Calculated properties

When La2S3 (space group Pnma) is calculated with r2SCAN+rVV10, the cell volume per atom is 24.9 A^3/atom. Experiment gives La2S3 (Pnma) a volume of 25.78 Å³/atom (diffraction).